Simulation summary

Calculations on ilmenite NaSbO$_{3}$ with CHGNet 0.3.0 (machine-learned potential) yield a bulk modulus of 62 GPa.
Calculations on MgRuO$_{3}$ (Pnma) with MACE-MPA-0 (machine-learned potential) yield a bulk modulus of 180 GPa.
With PET-OMat-S (machine-learned potential), we obtain for ordered LaGa$_{0.5}$Al$_{0.5}$O$_{3}$ (P4/mmm) a bulk modulus of 183 GPa.
Calculations on LuTbFe$_{4}$ (F$\bar{4}$3m) with PET-OMat-S (machine-learned potential) yield a bulk modulus of 74 GPa.
With PET-OMat-S (machine-learned potential), we obtain for HfNbGe2 (R-3m) a bulk modulus of 132 GPa.
With PBE, we obtain for rock-salt BaO a bulk modulus of 70 GPa. Experimentally, it has a bulk modulus of 66.2 GPa (halite, 298 K, isothermal, K' fixed at 5.7).
With PBEsol, we obtain for TaAs (I4$_{1}$md) a bulk modulus of 191 GPa.
Calculations on α-Zr with PBEsol yield a bulk modulus of 99 GPa. Experiment gives it a bulk modulus of 89.2 GPa.
Calculations on TiSiO$_{4}$ (F$\bar{4}$3m) with r²SCAN+D3(BJ)-ATM yield a bulk modulus of 122 GPa.
With PBE, we obtain for SrAl$_{2}$HfO$_{6}$ (P4/mmm) a bulk modulus of 194 GPa.
With MACE-MPA-0 (machine-learned potential), we obtain for FeCoPt (P3m1) a bulk modulus of 190 GPa.
With SevenNet-0 (machine-learned potential), we obtain for PbZrS2F2 (P4mm) a bulk modulus of 25 GPa.
With SevenNet-l3i5 (machine-learned potential), we obtain for AlMoCo$_{6}$ (P$\bar{6}$m2) a bulk modulus of 211 GPa.
Calculations on vacancy-ordered double perovskite Rb$_{2}$TeBr$_{6}$ with PBE yield a bulk modulus of 9 GPa. As measured, Rb2TeBr6 (Fm-3m) has a bulk modulus of 15.25 GPa (powder, synchrotron X-ray diffraction to 6.8 GPa).
With MACE-MPA-0 (machine-learned potential), we obtain for SrZrO$_{3}$ (P4/mbm) a bulk modulus of 145 GPa. As measured, SrZrO3 (Pnma) has a bulk modulus of 157 GPa (powder, quoted from McKnight et al. and Knight and Bull).
Calculations on RuPdTiSi$_{6}$ (P3m1) with MACE-MPA-0 (machine-learned potential) yield a bulk modulus of 106 GPa.